formula	space group	case	functional	result	experimental value
In5P4As	R3m	-	PBE	ρ_calc 4.743 g/cm³; average nearest-neighbor distance 2.588 Å; lattice parameter a 4.246 Å; c-axis lattice parameter 52.01 Å; average distance from the In site to its 4 nearest neighbors 2.600 Å	-
Mg3GeO4	C2/m	-	rev-vdW-DF2	ρ_calc 3.570 g/cm³; average nearest-neighbor distance 1.952 Å; lattice parameter a 5.747 Å; lattice parameter b 5.434 Å; c-axis lattice parameter 12.68 Å; interaxial angle β in the conventional cell 100.2 degrees	-
NiTi2S4	C2/m	-	PBE	ρ_calc 4.163 g/cm³; average nearest-neighbor distance 2.382 Å; lattice parameter a 12.74 Å; lattice parameter b 3.398 Å; c-axis lattice parameter 5.869 Å; interaxial angle β in the conventional cell 117.4 degrees	-
spinel MnIn2O4	-	-	PBEsol	ρ_calc 6.324 g/cm³; average nearest-neighbor distance 2.100 Å; lattice parameter a 9.013 Å; average distance from the In site to its 6 nearest neighbors 2.191 Å	a = 9.007 Å (powder)
HgHfNSb	P3m1	-	PBE	ρ_calc 8.222 g/cm³; average nearest-neighbor distance 2.301 Å; lattice parameter a 4.426 Å; c-axis lattice parameter 6.130 Å; avg. 1NN shell distance (Hf site) 1.905 Å	-
CdZnGa4O8	F-43m	-3.6% biaxial strain in the (110) plane	PBEsol	ρ_calc 6.563 g/cm³; average nearest-neighbor distance 1.963 Å; shortest bond length from Ga to its first coordination sphere 1.948 Å; longest Ga–X distance (X = first-shell neighbor) 2.041 Å; strain perpendicular to the (110) plane 3.566 %	-
Ba3Ti2ZrO9	Amm2	-	PBE	ρ_calc 5.939 g/cm³; average nearest-neighbor distance 2.134 Å; lattice parameter a 4.095 Å; lattice parameter b 17.42 Å; c-axis lattice parameter 5.826 Å; average distance from the Zr site to its 6 nearest neighbors 2.105 Å	-
Ti3V3Al2C4	P-3m1	-	PBEsol	ρ_calc 4.800 g/cm³; average nearest-neighbor distance 2.155 Å; lattice parameter a 2.971 Å; c-axis lattice parameter 18.03 Å; avg. 1NN shell distance (V site) 2.043 Å	-
Ti4S3Se3Te2	Pm	-	PBE+D3(BJ)	ρ_calc 5.074 g/cm³; average nearest-neighbor distance 2.510 Å; lattice parameter a 5.914 Å; lattice parameter b 3.434 Å; c-axis lattice parameter 12.56 Å; interaxial angle β in the conventional cell 90.11 degrees	-
AsSb3Se3Te3	Cm	-	PBE+D3(BJ)	ρ_calc 6.368 g/cm³; average nearest-neighbor distance 2.815 Å; lattice parameter a 19.19 Å; lattice parameter b 4.089 Å; c-axis lattice parameter 7.099 Å; interaxial angle β in the conventional cell 97.17 degrees	-
MgAg2In	Fm-3m	-	PBE	ρ_calc 7.598 g/cm³; average nearest-neighbor distance 2.931 Å; lattice parameter a 6.770 Å; average distance from the In site to its 8 nearest neighbors 2.931 Å	-
In3GaP4	P-43m	-	PBEsol	ρ_calc 4.658 g/cm³; average nearest-neighbor distance 2.443 Å	-
Zr2InB	P6_3/mmc	-	r2SCAN	ρ_calc 6.453 g/cm³; average nearest-neighbor distance 2.592 Å; lattice parameter a 3.453 Å; c-axis lattice parameter 15.36 Å; average distance from the B site to its 6 nearest neighbors 2.379 Å	-
Na2PbO2	P2_12_12_1	-	PBEsol	ρ_calc 5.677 g/cm³; average nearest-neighbor distance 2.219 Å; lattice parameter a 5.030 Å; lattice parameter b 6.752 Å; c-axis lattice parameter 9.823 Å; average distance from the Pb site to its 3 nearest neighbors 2.220 Å	-
TiTaNb2Ir8	R3m	-	r2SCAN	ρ_calc 16.77 g/cm³; average nearest-neighbor distance 2.642 Å; lattice parameter a 5.132 Å; c-axis lattice parameter 25.43 Å; average distance from the Ir site to its 6 nearest neighbors 2.576 Å	-
MgPbZr2S6	Pmm2	-	PBEsol	ρ_calc 3.717 g/cm³; average nearest-neighbor distance 2.437 Å; lattice parameter a 4.321 Å; lattice parameter b 9.963 Å; c-axis lattice parameter 6.291 Å; average distance from the Mg site to its 4 nearest neighbors 2.419 Å	-